DFT results

Formula; Space group; System; Functional; Result; experiment
Pb2MnWO6; R3m; -; r2SCAN+U; "density ρ 9.09 g/cc; formation energy with respect to competing phases 12 meV/atom"; -
NaTaF6; #225; -; DFT (r2SCAN); K0 26 GPa; bulk modulus = 14.47 GPa (high-pressure powder diffraction)
PbMgP2Se6; R3; -; r2SCAN+rVV10; "density ρ 4.89 g/cc; formation energy with respect to competing phases 34 meV/atom; E_coh 3.36 eV per atom"; -
cubic double perovskite Ba2MgOsO6; -; -; DFT (r2SCAN); "reaction energy for O2 evolution 5.07 eV per molecule; weight fraction released as O2 in the first step 1.4 %"; -
HfFe2Si2; #57; no spin; DFT (PBE); formation energy -0.6 eV per atom; -
Nb2Ni9Zn; P-3m1; -; DFT (PBEsol); volume 12 Å^3/atom; -
Mo3ReSi8; P4/mmm; -; DFT (r2SCAN); volume 13 Å^3/atom; -
Cu3TeS3Cl; #160; -; DFT (r2SCAN); formation energy -0.3 eV per atom; -
FeRuO4; #14; -; hybrid DFT (HSE06); electronic band gap at the HSE06 level 1.34 eV; -
Y6NiAl2; #8; -; DFT (r2SCAN); formation energy -0.3 eV per atom; -
ZrPdIn; #190; -; DFT (PBE); volume 20 Å^3/atom; -
W4SiB4; #71; no spin; DFT (PBE); "density ρ 13.89 g/cc; E_coh 7.26 eV per atom; density of states at the Fermi level 0.30 per eV per atom"; -